Computed values

crystal & symmetry & case & measured & functional & remark & net magnetic moment μ [μB per atom] \\
\hline
Ni2 Sn1 U2(100) surface & No. 127 & slab thickness = 10.0 Å & - & LDA & - & 0.34 \\
As3 Fe2 Zr4 & No. 38 & - & - & PBEsol & - & 0.30 \\
Ga1 Mn1 Sn1(001) surface & No. 139 & slab thickness = 12.2 Å & - & v2-sregTM & - & 0.78 \\
Co5 Fe1(10-10) surface & No. 164 & slab thickness = 10.2 Å & - & r2SCAN & doubtful: the cells may differ in a second way, such as a distortion that only some of them made, so their differences needn't come from the stated change & 1.99 \\
Ge1 Ni1 O3(0001) surface & No. 148 & slab thickness = 4.5 Å & - & r2SCAN & - & 0.40 \\
La2 Ni1 O6 Ti1(11-20) surface & No. 148 & slab thickness = 5.6 Å & - & HSE06 & not the ground state & 0.20 \\
VSe2 & Cmce & sheet, 1 layer & - & HSE06+D3(BJ) & - & 0.33 \\
Mn1 Ni1 Se2 & No. 164 & - & - & r²SCAN+rVV10 & - & 1.71 \\
VNi6Ge6 & P6/mmm & (10-11) surface, 11.3 Å film & - & r²SCAN+rVV10 & - & 0.30 \\
Fe2 Ge1 Mn1 & No. 216 & - & Fe2 Ge1 Mn1 (alloy, P63/mmc): saturation moment per atom = 1.275 μB (10 K, SQUID magnetometry up to 5 T) & LDA & - & 0.73 \\
As2 Co2 Mg1 & No. 69 & - & - & r2SCAN & - & 0.27 \\
B2 C2 Fe1 Mn3 & No. 6 & - & - & r²SCAN+SOC & - & 1.43 \\
Fe2Pt5Ni3 & P4/mmm & - & - & r2SCAN & - & 1.11 \\
Co1 Mn2 Sn1(110) surface & No. 216 & slab thickness = 4.2 Å & - & HSE06 & - & 2.55 \\
Al4 Co1 Gd2 Ge2(101) surface & No. 139 & slab thickness = 8.0 Å & - & HSE12s & - & 1.72 \\
NpRh2Ge2 & I4/mmm & - & - & r2SCAN & - & 0.88 \\